Calculated properties

According to r²SCAN, ordered BaZn$_{0.5}$Cd$_{0.5}$ (No. 123) (in the Ba$_2$ZnIn lattice) has an electrical resistivity at 300 K of 29.8 μΩ cm.
At the HSE06 level, CaCu$_2$Zn$_2$B (No. 123) (remark: without LO-TO splitting) shows a highest optical phonon frequency at Γ of 534 cm⁻¹.
In the lab, unstrained BaSe (Fm-3m) shows a band gap of 3.7 eV. According to HSE06, BaSe (barium selenide) (No. 160) (in the BaTe lattice) has a computed band gap of 2.93 eV.
According to HSE06, chalcopyrite LiInTe2 (I-42d) has a highest Gamma-point phonon wavenumber of the calculated cell of 315.3 cm⁻¹.
At the HSE06 level, Rh$_3$PtAl$_4$ (No. 47) shows an average DOS within approximately ±0.2 eV of the Fermi level of 0.177 states/eV per atom.
At the PET-OMat-S (machine-learned potential) level, Y$_2$Pt$_3$Si (No. 166) shows a G$_H$ of 65.34 GPa, a polycrystalline Young's modulus (Hill) of 170.4 GPa, an elastic tensor component C$_{11}$ of 259.8 GPa, an elastic tensor component C$_{12}$ of 89.04 GPa, an elastic tensor component C$_{13}$ of 85.53 GPa and an elastic tensor component C$_{33}$ of 265.7 GPa.
According to HSE06, AlIn3P3Sb (Pm) (+2.4% uniaxial strain along [100]) has a computed min. direct gap of 0.779 eV, an elastic strain energy of 3.020 meV/atom and a stress along the uniaxial loading direction (positive for tension) of 1.578 GPa.
As measured, Ar (solid) at ambient pressure has a band gap of 14.2 eV (ionization to conduction band bottom). According to HSE06+D3, Ar (argon) (No. 223) (pressurized to 3 GPa) has a computed band gap of 10.30 eV.
According to TM, ScAgCd$_2$ (No. 225) (biaxial ε$_∥$ = -0.8%, (111) plane) has an average DOS within approximately ±0.2 eV of the Fermi level of 0.425 states/eV per atom, an average electron speed at the Fermi level of 5.666 10⁵ m/s, an elastic strain energy of 1.908 meV/atom and an average in-plane stress (tensile positive) of -1.634 GPa.
According to PBEsol, Zr2SnN (P63/mmc) has an E$_f$ of -1.28 eV per atom.
According to LDA, W$_8$Hg (No. 139) has an average volume per atom of 15.9 Å³ per atom.
At the optB86b-vdW level, Ag$_2$AlGaS$_2$Te$_2$ (No. 1) shows a CBM effective mass of 0.12 m0.
At the OFR2 level, PdNiAuIn (No. 47) ((001) biaxial strain, ε$_∥$ = -3%, ε$_⊥$ = 0) shows an average DOS within approximately ±0.2 eV of the Fermi level of 0.263 states/eV per atom, an elastic strain energy of 35.70 meV/atom and an average in-plane stress (tensile positive) of -13.41 GPa.
At the r²SCAN level, CdSbAs (No. 156) shows a density of 6.852 g/cm^3, a mean nearest-neighbor separation of 2.836 Å, a cell length a of 3.987 Å, a lattice constant c of 5.440 Å and an average Cd-site bond length (6 nearest neighbors) of 3.001 Å.
In experiments on unstrained Mg3BN3 (P63/mmc), the volume is 12.46 Å³/atom (diffraction). According to LDA, Mg$_3$BN$_3$ (magnesium boron nitride) (No. 123) (under uniaxial strain of -1.2% in the [001] direction) has an average volume per atom of 10.2 Å³ per atom.
Experimentally, unstrained LuPO4 (I41/amd) has an optical gap of 8.6 eV (host exciton creation energy). According to sX-LDA, zircon-type lutetium phosphate (+3% [001] uniaxial strain, lateral dimensions fixed) has a computed min. direct gap of 7.403 eV.